DFT results

Ba2K2O3 (R-3m, no. 166); r2SCAN meta-GGA; incompressibility 38 GPa
Aurivillius-phase Ta2Bi2BaO9 (I4/mmm, no. 139); HSE06 hybrid DFT; calculated band gap Eg 3.42 eV
Ir2Er5O12 (C2/m, no. 12); r2SCAN meta-GGA; enthalpy of formation -2.93 eV/atom
Ir4MgBa2Ge4 (Cmcm, no. 63), gap: HSE06, wavelength: 193, period: 100, width: 30, height: 150; Meep, on r2SCAN+rVV10; wire-grid polarizer extinction ratio at 193 nm 23.6 dB; wire-grid transmission for the passed polarisation at 193 nm 28 %
SnCaBa (Pnma, no. 62); perturbation theory (r2SCAN); optical dielectric constant (AMSET input) 14.2
GaCd2AgS4 (Pmn2_1, no. 31); r2SCAN+rVV10; mean atomic volume 23.1 Å³ per atom; vs expt.: volume 23.30 Å³/atom (293 K, diffraction)
GaScO3 (P6_3cm, no. 185); an optimally tuned hybrid (PBE-based); short-range HFX fraction αSR (tuned) 26.8 %; spread Ω of the Wannier function used in the optimal tuning 1.09 Å²
InCuLa2Se5 (Pnma, no. 62); r2SCAN meta-GGA; lattice contribution to the thermal conductivity along a at 300 K (Boltzmann transport, r2SCAN functional) 0.75 W/m·K; BTE-calculated b-direction phonon thermal conductivity κph at 300 K in r2SCAN 1.37 W/m·K; κL,c(300 K) from DFT (r2SCAN) + phonon BTE 0.69 W/m·K; phonon mean-free-path at a normalised accumulated thermal conductivity of 0.5 at 300 K (Peierls–Boltzmann equation, r²SCAN) 11.2 nm; κL (avg., isotopically pure, 300 K, r2SCAN-BTE) 0.94 W/m·K; four-phonon (4ph) share of scattering among the phonons responsible for heat transport at 300 K from the Peierls–Boltzmann equation in r2SCAN 12.6 %
AlB2-type VB2 (P6/mmm, no. 191); phonons alone in PBEsol, at 300 K; electron MFP at 300 K 10.1 nm
laihunite (Fe3Si2O8); r2SCAN meta-GGA; ρ 4.14 g/cm3; energy above the convex hull of competing phases 88 meV atom⁻¹; E_coh per atom 5.73 eV/atom; vs expt.: density 4.11 g/cm³ (laihunite, calculated from X-ray cell)
L12 Pd3Sn (Pm-3m); r2SCAN meta-GGA; mean atomic volume 16.0 Å³ per atom; vs expt.: volume 15.61 Å³/atom (diffraction)
GeVO2 (R-3m); r2SCAN meta-GGA; incompressibility 129 GPa
VTi2 (I4/mmm, no. 139); r2SCAN meta-GGA; ρ 4.91 g/cm3; energy above the convex hull of competing phases 3 meV atom⁻¹; E_coh per atom 4.69 eV/atom; N(EF) 1.43 per eV per atom
In2TeSe (P-6m2); AMSET without the carriers' screening of phonons (r2SCAN's bands fitted to HSE06's, with spin-orbit coupling); n-type carrier mobility at 600 K computed with AMSET 255 cm2/V·s; maximum n-type power factor at 600 K (AMSET) 4.8 μW/(cm K²); AMSET thermopower at n = 10¹⁹ cm⁻³ and T = 600 K -136 μV/K; ZT at optimal n-type doping (T = 600 K, assumed κL) 0.25; μe (AMSET, 600 K, second-best axis) 224 cm2/V·s; polar optical phonon scattering rate of electrons in the pure crystal at 600 K 45.4 per ps
Re2PrSi2 (Imma, no. 74); phonons alone in r2SCAN, at 300 K; electron mean free path λ at 300 K (r2SCAN) 8.5 nm
AlSr2BaO4F (I4/mcm, no. 140); r2SCAN meta-GGA; elastic shear modulus 61 GPa; Young modulus 153 GPa
Tc2VTi (Fm-3m, no. 225); r2SCAN meta-GGA; enthalpy of formation -0.50 eV/atom
Pb(C3H2O2N3)Br·H2O (Pna2_1, no. 33); HSE06 hybrid DFT; mean atomic volume 13.3 Å³ per atom; vs expt.: volume 12.76 Å³/atom (298 K, diffraction)
rhombohedral Al4C3; Boltzmann equation in r2SCAN+rVV10; Wigner coherence term as a fraction of the total lattice thermal conductivity at 300 K (r2SCAN, Boltzmann transport) 1.00 %; κL anisotropy (max/min) at 300 K from the r²SCAN phonon BTE 1.02; smallest principal value of the lattice thermal conductivity tensor at 300 K from the Boltzmann transport equation with r²SCAN 28.79 W/m·K; average frequency-normalised phonon linewidth at 300 K (Boltzmann transport, r2SCAN) 1.20 %; average lattice thermal conductivity at 300 K (r2SCAN+rVV10) 29.26 W/m·K
VLi5Si2O8 (P2_1, no. 4), temperature: 300; r2SCAN+U; relative weight of four-phonon processes in the scattering of heat-conducting phonons at 300 K (r2SCAN+U Boltzmann transport) 4.9 %; r2SCAN+U BTE phonon MFP at 50% thermal conductivity accumulation at 300 K 54.0 nm
In2Ca2S5 (Pnma, no. 62); r2SCAN meta-GGA; ρ 3.80 g/cm3; energy above the convex hull of competing phases 58 meV atom⁻¹; E_coh per atom 4.10 eV/atom
Mn2CoO4 (I4_1/amd, no. 141); r2SCAN+U, quasi-harmonic to first order; directionally averaged coefficient of linear thermal expansion αL at 300 K from r2SCAN+U 7.0 10⁻⁶/K; r2SCAN+U mean CLTE, 300 K to 1000 K 8.4 10⁻⁶/K; average Grüneisen parameter at 300 K (r2SCAN+U) 1.07; (∂p/∂T)_V (300 K, r2SCAN+U) 3.10 MPa/K; vs expt.: Mn2CoO4 (spinel): linear thermal expansion coefficient 7 10⁻⁶/K (mean value)
Magnéli phase V6O11 (010); r2SCAN+rVV10; WF 4.77 eV
GaCr3N (P-4m2, no. 115), compare: elements; DFT (PBEsol); PBEsol equilibrium volume 10.77 Å³ per atom; formation energy calculated with the PBEsol functional -0.352 eV/atom; maximum local magnetic moment (PBEsol) 0.00 μB